DFT results

Within revPBE, monoclinic TiV3O8 in #10 (ε_biax = -0.75% in the (001) plane) is found to have a calculated Eg of 0.00 eV. Within GGA-PBEsol, orthorhombic ZrTa3Si4 in #25 is found to have a calculated Eg of 0.00 eV. Within DFT-LDA, BaCaF2Br2 in R3m (on the lattice of BaCaF2I2) is found to have a calculated Eg of 3.85 eV. Ge4STeSe2 in Pm (-1.5% biaxial strain in the (001) plane, other dimensions held) was studied in SCAN, where its calculated Eg equals 0.60 eV. Within GGA-PBEsol, LaYAl2O6 in P4/mmm (at 7.5 GPa) is found to have a calculated Eg of 3.09 eV. Within GGA-PBE, β-LiAsSe2 is found to have a calculated Eg of 0.75 eV. Experiment gives LiAsSe2 (Cc) a band gap of 1.11 eV (powder). cubic perovskite BaRuO3 was studied in HSE, where its calculated Eg equals 0.00 eV. beta-Y2Si2O7 (+3.38% shear deformation between [010] and [100]) was studied in GGA-PBEsol, where its calculated Eg equals 4.74 eV. Within DFT-LDA, monoclinic ordered Si1.5Ge0.5C in #9 (ε_biax = -2.4% in the (001) plane) (remark: doubtful: the gap is so narrow that the bands may be crossed or inverted) is found to have a calculated Eg of 0.08 eV. Within HSE06@PBE, tetragonal LuYAl2O6 in #123 (external pressure of 6 GPa) is found to have a calculated Eg of 4.81 eV. Within GGA-PBE, a freestanding sheet of GaTe is found to have a calculated Eg of 1.57 eV. Within HSE, monoclinic Sb3GaP4 in #8 is found to have a calculated Eg of 0.00 eV. PbSnO3 in P4mm was studied in GW (G0W0@PBE), where its calculated Eg equals 2.36 eV. In experiments on PbSnO3 (Fd-3m), the band gap is 2.8 eV (powder, UV-vis diffuse reflectance). 1T-SnSe2 in P-3m1 was studied in r2SCAN+rVV10, where its calculated Eg equals 0.60 eV. In the lab, it shows a band gap of 0.97 eV (trigonal, indirect). Within GGA-PBE, orthorhombic CaNi2O4 in #63 is found to have a calculated Eg of 0.00 eV. monoclinic ordered W0.5Mo0.5O3 in #4 (ε_biax = -1% in the (001) plane) was studied in r²SCAN, where its calculated Eg equals 1.85 eV. Within HSE, monoclinic Ge2BiSbTe5 in #8 is found to have a calculated Eg of 0.26 eV. Within HSE, monoclinic ordered Ta0.5Nb0.5N in #8 is found to have a calculated Eg of 0.97 eV. Within DFT-LDA, monoclinic Fe3CoNi8 in #10 is found to have a calculated Eg of 0.00 eV. Within r2SCAN+rVV10, orthorhombic As2CoAlO6 in #25 is found to have a calculated Eg of 0.85 eV. rhombohedral V2WNb2C5 in #166 (ε_biax = +2% in the (0001) plane) was studied in GGA-PBEsol, where its calculated Eg equals 0.00 eV. monoclinic SnSi2O6 in #5 (+1.5% axial strain in the [100] direction) was studied in GGA-PBE, where its calculated Eg equals 3.41 eV. tetragonal BaSnZr2O6 in #123 (external pressure of 2 GPa) was studied in HSE06@PBE, where its calculated Eg equals 4.30 eV. trigonal ordered Sn0.25Si0.75O2 in #156 was studied in HSE06@PBE, where its calculated Eg equals 5.12 eV. Within GGA-PBEsol, YNi2Si2 in I4/mmm (at 4 GPa) is found to have a calculated Eg of 0.00 eV. CuInC2O6 in R-3 was studied in r²SCAN, where its calculated Eg equals 0.56 eV. Within GGA-PBE, orthorhombic Mo4Ag in #69 is found to have a calculated Eg of 0.00 eV. orthorhombic Cu4In3Sn in #25 (-2.4% axial strain in the [001] direction) was studied in GGA-PBE, where its calculated Eg equals 0.00 eV. Within HSE06@PBE, InGaPAs in Pm (-1.2% biaxial strain in the (100) plane) is found to have a calculated Eg of 1.22 eV. trigonal YScAlN3 in #156 (+1.2% axial strain in the [1-100] direction) was studied in HSE, where its calculated Eg equals 1.27 eV. rhombohedral ordered Ge0.2Si0.8C in #160 was studied in LAK, where its calculated Eg equals 2.71 eV. rhombohedral AuZn3SbO6 in #167 was studied in PW91 (remark: doubtful: the gap is so narrow that the bands may be crossed or inverted), where its calculated Eg equals 0.11 eV.